First-principles data

At the PBEsol level, Co2 Pd1 Zn2 in #139 shows a bulk modulus B0 of 173 GPa. According to PBEsol+DMFT at 600 K with a fixed double counting, paramagnetic, Hf2Ni9Sn in P-3m1 (double counting: fixed, bands: pbesol, kelvin: 600) has a band gap of the paramagnetic state from DMFT of 0.0 eV, a ratio of the DMFT effective mass to the band mass of 1.27, a Sommerfeld coefficient γ per formula unit from DMFT of 5.9 mJ/(mol K²), a largest screened local moment along one axis from paramagnetic DMFT of 0.02 μ_B and a largest instantaneous local magnetic moment along one axis from DMFT of 1.00 μ_B. At the r²SCAN level, Ge1 Hf3 Pd4 in #229 shows a calculated bandgap energy of 0.00 eV. At the r²SCAN+rVV10 level, Al1 Bi1 Ge1 in #1 shows a cell volume per atom of 25.3 Å^3/atom. According to PET-OMat, harmonic, on a structure that the potential relaxed and DFT didn't, Co3 N4 Ti2 Y1 in #12 has a MLIP-predicted lowest ω_opt(Γ) (< 0 if imaginary) of 20 1/cm, a MLIP highest zone-center phonon frequency without the non-analytical correction of 768 1/cm, a MLIP-predicted frequency of the softest cell-doubling mode (negative for an unstable mode) of -100 1/cm, an imaginary soft-mode frequency from an ML potential (most negative value, 0 if none) of -100 1/cm and a highest phonon frequency from a machine-learned interatomic potential of 768 1/cm. At the r²SCAN level, Ca3 Nb1 O5 in #12 shows a ρ of 3.77 g/cm^3, a decomposition energy (negative if stable) of 132 meV per atom and a cohesive energy of the solid of 6.03 eV/atom. According to r²SCAN, Ge1 O18 Ru3 Sb1 Sr6 in #1 has a cell volume per atom of 12.8 Å^3/atom. At the RPBE level, Al1 O4 P1 in #87 (compare: structure) shows a volume V from the Hammer–Hansen–Nørskov functional (RPBE) of 13.85 Å^3/atom and a RPBE enthalpy of formation ΔHf at 0 K of -2.139 eV/atom. Experimentally, Al1 O4 P1 (P3121) has a volume of 12.89 Å³/atom (diffraction). Experimentally, Al1 O4 P1 (phase not stated) has a formation enthalpy of -1733.8 kJ/mol (single crystal, 298 K). At the r²SCAN level, Cu3NbS4 in I-4 shows a ρ of 4.25 g/cm^3, a decomposition energy (negative if stable) of 84 meV per atom and a cohesive energy of the solid of 4.37 eV/atom. According to r²SCAN, Cu1 Rh1 S2 in #156 has a ΔEf of -0.41 eV/atom. At the r²SCAN level, a (10-17) slab of Co1 Si2 Y1 in #166 (non-spin-polarized) shows a specific surface energy of 1.62 J/m^2. At the r²SCAN+rVV10 level, B2O2S in P63/m shows a calculated direct gap Eg^dir of 4.32 eV. According to HSEsol, Ba3GaAs3 in Pnma has a cell volume per atom of 31.8 Å^3/atom. As measured, it has a volume of 32.41 Å³/atom (200 K, diffraction). At the r²SCAN+rVV10 level, Cu2O in Pn-3m shows a ΔEf of -0.49 eV/atom. In the lab, it shows a formation enthalpy of -169 kJ/mol (298 K). At the r²SCAN level, W3N5 in Cmcm shows a cell volume per atom of 9.3 Å^3/atom. According to HSE06, Fe2 Mg5 O8 in #164 has a net spin moment of 0.00 Bohr magnetons per atom. According to r²SCAN, Br2 Ca1 Cl4 Gd2 Na1 O5 Y3 in #8 has a ρ of 4.30 g/cm^3, a decomposition energy (negative if stable) of 45 meV per atom and a cohesive energy of the solid of 5.54 eV/atom. According to r²SCAN, ScHf3N5 in Cm (no spin) has a ΔEf of -1.91 eV/atom. At the r²SCAN+rVV10 level, As3 Co1 Cr2 V1 in #12 shows a ΔEf of -0.34 eV/atom. According to PBEsol+DMFT at 600 K with a fixed double counting, Cr2 Ge3 Mn1 Ti3 in #38 (double counting: fixed, kelvin: 600) has a magnetic-ion share of the DMFT DOS at the gap edge where that share is smaller (0 if gapless or if a wide band sets the gap) of 0.00 %. At the r²SCAN+rVV10 level, O7 P1 Tm1 W1 in #2 (remark: 4f levels left out) shows a calculated direct gap Eg^dir of 3.32 eV. According to r²SCAN, a (1 1 3) slab of B2 Mn1 V1 in #38 has a specific surface energy of 3.24 J/m^2. At the r²SCAN level, Co3 Cu2 Y1 in #191 shows a ΔEf of -0.09 eV/atom. According to r²SCAN+rVV10, As6 Ge3 S1 in #11 has a ΔEf of -0.09 eV/atom. According to HSE06, on LAK's cells, K1 Na2 P1 in #225 has a HSE06 band gap volume deformation potential of -5.74 eV and a dE_g/dP (HSE06) of 190.5 meV per GPa. At the r²SCAN+rVV10 level, HfTiSbSe6 in P21/m shows a ρ of 5.88 g/cm^3, a decomposition energy (negative if stable) of 39 meV per atom, a cohesive energy of the solid of 4.40 eV/atom and a Fermi-level density of states of 0.18 per eV per atom. According to r²SCAN, a (0 0 1) slab of B1 C2 K1 O6 in #5 (remark: may be polar) has a specific surface energy of 1.58 J/m^2. At the r²SCAN level, O6 Sc1 Y3 in #148 shows a ΔEf of -3.87 eV/atom. According to r²SCAN+U, Ba2Y2CuPtO8 in Pnma has a ρ of 7.18 g/cm^3 and a decomposition energy (negative if stable) of -1 meV per atom. At the r²SCAN+rVV10 level, Ti2AsF in R-3m shows a ρ of 5.25 g/cm^3, a decomposition energy (negative if stable) of 378 meV per atom, a cohesive energy of the solid of 4.98 eV/atom and a Fermi-level density of states of 0.49 per eV per atom. At the HSE06 fit to orders level, Hg1 Mn1 S2 in #160 (transition: Néel) shows a Weiss temperature θ from exchange constants fitted to HSE06 spin-configuration energies of -345 K. According to r²SCAN, O2 Pt1 in #60 (non-spin-polarized) has a ρ of 11.72 g/cm^3 and a cohesive energy of the solid of 4.38 eV/atom. As measured, O2 Pt1 (phase not stated) has a density of 10200 kg/m³ (298 K).